YNiAl4Sn2 (R-3m) was studied in HSE06, where its volume equals 21 Å³ per atom.

Sc2TiNbGe2 (P-4m2) (+3% (001) biaxial strain) was studied in r²SCAN, where its volume equals 20 Å³ per atom.

Y4Ag3In (P4/mmm) was studied in PET-MAD-S 1.6 (machine-learned potential), where its volume equals 25 Å³ per atom.

Within r²SCAN, Nb2RuCo3 (R-3m) is found to have a volume of 13 Å³ per atom.

Within vdW-DF2, Sr3Mg2Ag2Bi4 (P-3m1) (-1.2% (0001) biaxial strain) is found to have a volume of 34 Å³ per atom.

Mg2Cd2ZnS5 (P1) was studied in HSE06, where its volume equals 23 Å³ per atom.

Within HSE06, Ag6Si (P4/mmm) is found to have a volume of 18 Å³ per atom.

Within PBEsol, MoRhCo (P21/m) is found to have a volume of 13 Å³ per atom.

Bi4Ge3O12 (I4/mmm) was studied in r2SCAN+D3(BJ), where its volume equals 12 Å³ per atom. When Bi4Ge3O12 (I-43d) is measured, the volume is 15.34 Å³/atom (diffraction).

Ir3Si2 (P-3m1) (-1% (0001) biaxial strain) was studied in MACE-MPA-0 (machine-learned potential), where its volume equals 14 Å³ per atom.

C14 Laves phase TiCr2 (-2.25% (10-10) biaxial strain) was studied in HSE06, where its volume equals 13 Å³ per atom. In experiments on unstrained TiCr2 (P63/mmc), the volume is 14.05 Å³/atom (diffraction).

LaNd2SnO (P4/mmm) was studied in r²SCAN, where its volume equals 25 Å³ per atom.

W3S2 (I4/mmm) was studied in vdW-DF2, where its volume equals 18 Å³ per atom.

Within r2SCAN+SOC, Sc3Ir2Cd3 (P-62m) is found to have a volume of 19 Å³ per atom.

Mg2Hg2S3Te (R3m) was studied in PBEsol, where its volume equals 26 Å³ per atom.

Within PBEsol, NiPbTeO6 (P312) is found to have a volume of 13 Å³ per atom.

strontium sulfide (Pm-3m) (pressure: 1.5 GPa) was studied in AM05, where its volume equals 23 Å³ per atom. Experiment gives SrS (Fm-3m) at ambient pressure a volume of 27.27 Å³/atom (diffraction).

NaAg6Sn2 (P4/mmm) was studied in PBEsol, where its volume equals 20 Å³ per atom.

AuAg (R-3m) was studied in r²SCAN, where its volume equals 17 Å³ per atom.

Sb6SeTe8 (P3m1) was studied in rev-vdW-DF2, where its volume equals 32 Å³ per atom.

Within PBEsol, Ni6CuAgAl4 (I4/mmm) is found to have a volume of 12 Å³ per atom.

In4NPBi2 (P3m1) was studied in PBEsol, where its volume equals 26 Å³ per atom.

Si4CN3 (Cmmm) was studied in r²SCAN, where its volume equals 9 Å³ per atom.

Hf3SSeTe4 (P3m1) (pressure: 8 GPa) was studied in r2SCAN+D3(BJ), where its volume equals 24 Å³ per atom.

Within r²SCAN, Pd4CdO8 (R-3m) is found to have a volume of 14 Å³ per atom.

Ni6AlTe2 (I4mm) was studied in PBEsol, where its volume equals 14 Å³ per atom.

Hg3ZnSe2Te2 (Pmm2) was studied in PET-OMAD-S (machine-learned potential), where its volume equals 30 Å³ per atom.

YSc3O6 (R-3) was studied in PBEsol, where its volume equals 13 Å³ per atom.

Within Stillinger-Weber (force field), ordered HgS0.5Te0.5 (Pmc2_1) is found to have a volume of 29 Å³ per atom.

Al8N2P4SbAs (Fmm2) was studied in PBEsol, where its volume equals 18 Å³ per atom.

CoNi3Ge2 (P4mm) was studied in PET-OMat-S (machine-learned potential), where its volume equals 12 Å³ per atom.

Within rVV10, P2TeSe8 (C2/m) (remark: doubtful: it relaxed to a cell whose proportions differ from the given one's by over 8%) is found to have a volume of 29 Å³ per atom.